{"compound": "TiZr₂NbO₈", "space_group": "C2/m, #12", "method": "GGA-PBEsol", "V/N [Å³/atom]": 11.9}
{"compound": "ZrS₂", "space_group": "P3̄m1, #164", "system": "on the lattice of TiS2", "method": "r²SCAN+rVV10", "minimum optical phonon frequency ω_min at the Γ point (imaginary modes negative) [cm-1]": 164.6}
{"compound": "ordered Sn₀.₅Si₀.₅O₂", "space_group": "P2₁, #4", "system": "at 7.5 GPa", "method": "GGA-PBEsol", "V/N [Å³/atom]": 11.4}
{"compound": "ordered MnHf₀.₅Ti₀.₅O₃", "space_group": "R3, #146", "system": "+0.5% biaxial strain in the (0001) plane", "method": "LDA", "lattice constant a [Å]": 5.152, "lattice constant c [Å]": 13.89, "crystallographic density Dx [g/cc]": 6.745, "avg. NN distance rNN [Å]": 1.973, "minimum first-shell distance around O [Å]": 1.914, "longest O bond length in the first coordination shell [Å]": 2.228}
{"compound": "InGa4P5", "space_group": "R3m", "method": "LDA", "formation enthalpy [eV/atom]": -0.35}
{"compound": "ordered Ta₁.₅Nb₀.₅O₅", "space_group": "Pm, #6", "method": "GGA-PBEsol", "hole conductivity effective mass (directional harmonic mean) [m0]": 1.899}
{"compound": "BiRu₃Hf₃As₂", "space_group": "P3, #143", "method": "LAK", "N(E) within ~0.2 eV of EF [states/eV per atom]": 0.422}
{"compound": "orthorhombic perovskite NbRbO₃", "system": "+2.4% uniaxial strain along [001], other dimensions held", "method": "PET-OMat-S (machine-learned potential)", "E_strain [meV atom⁻¹]": 2.518, "uniaxial tensile stress (negative in compression) [GPa]": 2.187}
{"compound": "Ag₂KPS₄", "space_group": "I4̄2m, #121", "method": "HSE06@PBE", "theoretical minimum direct band gap [eV]": 2.762}
{"compound": "Hf2ZrS6", "system": "sheet, +2% biaxial strain in its plane", "method": "rev-vdW-DF2", "remark": "doubtful", "electron band mass [m0]": 0.52}
{"compound": "Pd₂Co₃", "space_group": "I4/mmm, #139", "system": "spins ferromagnetic", "method": "GGA-PBEsol", "N(E) within ~0.4 eV of EF [states/eV per atom]": 1.086, "spin polarization near the Fermi level [%]": -65.40, "largest on-site spin moment [μ_B]": 1.871}
{"compound": "KPS₃", "space_group": "C2/m, #12", "method": "GGA-PBE", "crystallographic density Dx [g/cc]": 1.912, "avg. NN distance rNN [Å]": 2.297, "lattice constant a [Å]": 11.01, "lattice constant b [Å]": 8.929, "lattice constant c [Å]": 6.928, "β (conventional cell) [deg]": 122.0}
{"compound": "Nb₂CdSr₃O₉", "space_group": "P3̄m1, #164", "method": "GGA-PBE", "V/N [Å³/atom]": 14.3}
{"compound": "Ti2MoPtSi4", "space_group": "Pm", "system": "+1% biaxial strain in the (001) plane", "method": "PET-OMAD-S (machine-learned potential)", "V/N [Å³/atom]": 14.5}
{"compound": "In3GaSe4", "space_group": "P3m1", "method": "r²SCAN+rVV10", "electron band mass [m0]": 0.11}
{"compound": "HfVSe4", "space_group": "Cmmm", "system": "+1% uniaxial strain along [100]", "method": "HSE", "magnetic moment [μB per atom]": 0.21}
{"compound": "ordered Hf₀.₅Zr₀.₅N", "space_group": "C2/m, #12", "method": "PET-MAD-S 1.6 (machine-learned potential)", "V/N [Å³/atom]": 11.9}
{"compound": "rock-salt InSb", "space_group": "Fm-3m", "method": "MS2", "N(E) within ~0.2 eV of EF [states/eV per atom]": 0.630, "mean Fermi velocity ⟨vF⟩ [10⁵ m/s]": 9.929}
{"compound": "FePt2Ni9", "space_group": "P4/mmm", "method": "EAM (force field)", "V/N [Å³/atom]": 11.3}
{"compound": "In₂ScYN₄", "space_group": "Cm, #8", "system": "+4.5% shear strain between [001] and [010]", "method": "r²SCAN", "electron band mass [m0]": 0.18}
{"compound": "YLuAl2O6", "space_group": "I-42m", "system": "at 20 GPa", "method": "GGA-PBE", "remark": "without LO-TO splitting", "highest phonon wavenumber at q = 0 (without LO–TO splitting) [cm-1]": 869}
{"compound": "Ga₃As₂Sb", "space_group": "P3m1, #156", "method": "r²SCAN", "GH [GPa]": 40.36, "Hill-averaged Young's modulus [GPa]": 100.2, "C11 [GPa]": 123.4, "C12 [GPa]": 39.31, "C13 [GPa]": 30.43, "C33 [GPa]": 135.3}
{"compound": "alpha-Ti", "space_group": "P63/mmc", "method": "GGA-PBEsol", "N(E) within ~0.2 eV of EF [states/eV per atom]": 1.127, "mean Fermi velocity ⟨vF⟩ [10⁵ m/s]": 2.695}
{"compound": "FeBr₃", "space_group": "P6₃/mcm, #193", "system": "on the lattice of FeCl3", "method": "rev-vdW-DF2", "N(E) within ~0.2 eV of EF [states/eV per atom]": 0.624, "spin polarization near the Fermi level [%]": -93.30, "largest on-site spin moment [μ_B]": 0.944, "observed": "unstrained FeBr3 (R-3): ordered moment = 4.9 μB (single crystal, for Fe, 4.8 K, single-crystal neutron diffraction)"}